DFT results

Q: What does PBEsol give for Zn2Ni3Cr (space group P4/mmm)?
A: The V/N is 11 A^3/atom.

Q: What does HSE06 give for Zr2NbIr2 (space group Immm) (on the lattice of Zr2NbCo2)?
A: The min. optical phonon freq. at Γ (imag. as negative) is 52.84 cm^-1.

Task: estimate the PBEsol result for Al3Mo3Nb2TaTi3 (space group Cmm2).
Answer: V/N 16 A^3/atom

Q: What does PBEsol give for Mg3N2 (space group P63/mmc) (+1% biaxial strain in the (0001) plane) (remark: doubtful)?
A: The c-axis component of the lattice thermal conductivity tensor at room temperature is 12.64 W/m-K.

Q: What does PBEsol give for PbO2 (lead(IV) oxide) (space group I41/amd)?
A: The V/N is 16 A^3/atom.
As measured, PbO2 (P42/mnm) has a volume of 13.87 Å³/atom (diffraction).

Task: estimate the r²SCAN+rVV10 result for InAu2Cu (space group P4/mmm).
Answer: N(E) within ~0.2 eV of E_F 0.270 states/eV per atom and mean magnitude of the group velocity on the Fermi surface 12.54 10⁵ m/s

Q: What does r2SCAN give for delta-Al3Pd2 (space group P-3m1) (at a pressure of 3 GPa)?
A: The V/N is 16 A^3/atom.

Task: estimate the PBEsol+SOC result for V2Pd3 (space group I4/mmm).
Answer: N(E) within ~0.2 eV of E_F 1.019 states/eV per atom

Task: estimate the r2SCAN result for rock-salt tin antimonide (space group Fm-3m).
Answer: V/N 29 A^3/atom
Experiment gives it a volume of 28.79 Å³/atom (diffraction).

Q: What does PET-MAD-S 1.6 (machine-learned potential) give for PdFrH (space group Cmcm) (remark: without LO-TO splitting)?
A: The highest-frequency Γ mode without LO–TO splitting is 1500 cm^-1.

Q: What does r²SCAN+D4 give for Li4HF3 (space group Pm-3m) (remark: without LO-TO splitting)?
A: The highest-frequency Γ mode without LO–TO splitting is 986 cm^-1.

Q: What does SevenNet-0 (machine-learned potential) give for ordered KTa0.5Nb2.5O8 (space group P1)?
A: The bulk modulus B is 81 GPa.